Simulation summary

Calculations on alpha-Si3N4 (P31c) with r2SCAN meta-GGA yield a shear modulus of 145 GPa and a Young's modulus of 362 GPa. In the lab, it shows a Young's modulus of 310 GPa (α, ceramic). In the lab, Si3N4 (phase not stated) shows a shear modulus of 121.4 GPa (ceramic, ultrasonic sound velocity).
With r2SCAN meta-GGA, we obtain for TbMnSi (P4/nmm) (remark: 4f moments left out) a net magnetic moment of 0.00 μB/atom.
Calculations on CaAl12Si4O27 (P-3) with the RPA on formation and cohesion (on r²SCAN's orbitals) yield a cohesive energy by the RPA of 6.14 eV per atom and a formation energy by the RPA of -3.31 eV per atom.
Calculations on BaSrSiO4 (001) (P21/m) with r2SCAN meta-GGA yield a surface energy of 0.66 J/m2.
With r²SCAN+rVV10, we obtain for Al5P3Se3 (Pmm2) a shear modulus of 35 GPa and a Young's modulus of 89 GPa.
With r2SCAN meta-GGA, we obtain for Ti8C3N2 (R-3m) a net magnetic moment of 0.00 μB/atom.
Calculations on Gd2IrHg (110) (P4/mmm) with r²SCAN+rVV10 yield a work function of 3.38 eV.
With r2SCAN meta-GGA, we obtain for Ba2Cu3O5 (Cmmm) a net magnetic moment of 0.00 μB/atom.
With r²SCAN+U+rVV10, we obtain for Ga2VO4 (P4122) a density of 5.84 g/cm³ and an energy above competing phases of 29 meV/atom.
With G0W0 with the Wannier-Mott model (from r²SCAN), we obtain for Li2B2Se5 (C2/c) (remark: estimated for the indirect exciton, with the direct one at 2.99 eV, and with the binding by the Wannier-Mott model) a theoretical optical gap by G0W0 and the Bethe-Salpeter equation of 2.77 eV.
With r2SCAN meta-GGA, we obtain for Ba2Cu6P5 (I4/mmm) a volume of 17.9 Å³/atom.
Calculations on tetragonal CaWO4 with AFQMC on cohesion (against r²SCAN) yield a correction by AFQMC to the cohesive energy of -0.02 eV per atom.
Calculations on zircon-type YVO4 (100) with r2SCAN meta-GGA yield an ionization energy of 7.57 eV.
Calculations on Cr2C (Pbcn) with r2SCAN meta-GGA yield a largest atomic moment of 1.88 μB, a magnetisation of 0.00 T, a size of the spin polarisation at Fermi level of 0.00 % and a lead of parallel spins over the best other order of -103 meV per magnetic atom.
With r2SCAN meta-GGA, we obtain for NaBaBi (P-62m) a density of 5.50 g/cm³, an energy above competing phases of -76 meV/atom and a cohesive energy of 2.77 eV/atom.
Calculations on Rb2PtTe2 (Immm) with r²SCAN+rVV10, harmonic yield a lowest optical phonon at Γ (negative if imaginary) by r2SCAN of 42 cm⁻¹, a highest phonon at Γ without the LO shift by r2SCAN of 181 cm⁻¹, a lowest phonon among the waves that double the cell (negative if imaginary) by r2SCAN of 9 cm⁻¹, a most imaginary phonon (negative, or 0 if there is none) by r2SCAN of 0 cm⁻¹, a top of the phonon spectrum by r2SCAN of 185 cm⁻¹ and a mean phonon frequency by r2SCAN of 94 cm⁻¹.
Calculations on CaLaCrTiO6 (111) (Pc) with r²SCAN+U yield a surface energy of 1.43 J/m2.
Calculations on Ba3(PO4)2 (0001) (R-3m) with r2SCAN meta-GGA yield an ionization energy of 4.50 eV.
With r2SCAN meta-GGA, we obtain for CeZnSn (P63/mmc) a density of 7.03 g/cm³, an energy above competing phases of -85 meV/atom, a cohesive energy of 3.60 eV/atom and a states at Fermi level of 0.12 per eV per atom.
With HSE06 hybrid DFT, we obtain for MgIrF6 (R-3) a theoretical band gap of 2.11 eV.
With r²SCAN+U, we obtain for Ba2Ti11O24 (P1) a bulk modulus of 127 GPa.
Calculations on Gd2Ge2O7 (P1) with r2SCAN meta-GGA yield a volume of 13.0 Å³/atom. When it is measured, the volume is 13.02 Å³/atom (diffraction).
With r²SCAN+rVV10, we obtain for CuAu2VTe4 (P-42m) a volume of 27.8 Å³/atom.
Calculations on Rb3(CO3)F (R-3c) with the Bethe-Salpeter equation (on r²SCAN's bands) yield a binding energy of the lowest singlet exciton by the Bethe-Salpeter equation of 2.227 eV, a separation of the lowest singlet from the first that isn't dark of 1980 meV and a height of the lowest singlet exciton above the lowest triplet of 302.4 meV.
With r²SCAN+U, we obtain for Cu2CoTeO6 (I212121) a shear modulus of 63 GPa and a Young's modulus of 167 GPa.
With r²SCAN+U, we obtain for Ta2VO6 (P42/mnm) a net magnetic moment of 0.00 μB/atom.
Calculations on MoMnAs2 (P21/m) with r2SCAN meta-GGA yield a shear modulus of 68 GPa and a Young's modulus of 168 GPa.
With r²SCAN+rVV10, we obtain for KCuSe2 (Pmmm) a volume of 26.5 Å³/atom.
Calculations on Cu3In (P63/mmc) with the RPA on formation and cohesion (on r²SCAN's orbitals) yield a cohesive energy by the RPA of 3.11 eV per atom.
Calculations on Ti2Ag (I4/mmm) with r2SCAN meta-GGA yield a density of 6.59 g/cm³, an energy above competing phases of -7 meV/atom, a cohesive energy of 4.11 eV/atom and a states at Fermi level of 0.54 per eV per atom.
With r2SCAN meta-GGA, we obtain for Sc4SbS3 (P63/mmc) a bulk modulus of 95 GPa.
With diffusion Monte Carlo on cohesion (with LDA's fixed nodes, against r²SCAN+rVV10), we obtain for Li2C6H4O8S2·4H2O (P-1) a correction by diffusion Monte Carlo to the cohesive energy of -0.06 eV per atom.